First-principles data

Calculations on ordered TiSi₀.₅Ge₁.₅ in C2 with PBEsol yield an energy of formation of -0.55 eV/atom.

Calculations on SnHf₂Mg in P4/mmm with rMS-RPBEl yield an energy of formation of -0.20 eV/atom.

With HSE06, we obtain for RbKCu2O2 in Amm2 a volume of 23.3 Å³/atom.

Calculations on Na₂TeBr₄I₂ in C2/m with PBEsol yield a lowest optical phonon at the zone centre (negative if imaginary) of 23.45 cm⁻¹, a mean electronic relative permittivity of 5.134 and a long-wavelength refractive index (mean over directions) of 2.266.

With PBEsol, we obtain for SnNi₃ in I4/mmm an energy of formation of -0.20 eV/atom. When SnNi3 (P63/mmc) is measured, the formation enthalpy is -93.8 kJ/mol.

Calculations on Sc₂Y₂CAs₂ in I4/mmm (at the lattice parameters of Y₂Sc₂CSb₂) with PBEsol yield a density of states within about 0.2 eV of the Fermi level of 0.960 states/eV per atom.

With PBEsol, we obtain for CoFe₂ in P3̄m1 ((0001) plane strained biaxially by +3%) a volume of 11.5 Å³/atom.

With r²SCAN, we obtain for NiB in C2/m a density of states within about 0.4 eV of the Fermi level of 0.290 states/eV per atom and a highest zone-centre vibration of the computed cell of 771.7 cm⁻¹.

With CHGNet 0.3.0 (machine-learned potential), we obtain for ordered HgS₀.₅Te₀.₅ in P4̄m2 ((001) plane strained biaxially by +2%) a volume of 31.7 Å³/atom.

Calculations on beta-Zn₂BaAs₂ in I4/mmm with SevenNet-l3i5 (machine-learned potential) yield a volume of 23.9 Å³/atom. As measured, Zn2BaAs2 (Pnma) has a volume of 23.19 Å³/atom (diffraction).

Calculations on Al₂Er in P6/mmm with PBEsol yield a density of 6.048 g/cm³, a mean distance to the nearest neighbour of 2.795 Å, a lattice constant a of 4.554 Å, a lattice constant c of 3.382 Å and a mean distance from the Er site to its 14 nearest neighbours of 3.163 Å. In the lab, Al2Er (Fd-3m) shows a density of 6.203 g/cm³ (X-ray density).

Calculations on Al₂Pd₃Y in P6/mmm with PBEsol yield a resistivity times mean free path, ρλ (in the basal plane) of 19.43 10⁻¹⁶ Ω m², a resistivity times mean free path, ρλ (along c) of 6.362 10⁻¹⁶ Ω m², a Poisson's ratio (Hill average) of 0.282, a longitudinal speed of sound in a polycrystal of 5.555 km/s, a transverse speed of sound in a polycrystal of 3.063 km/s and an elastic Debye temperature of 394.4 K.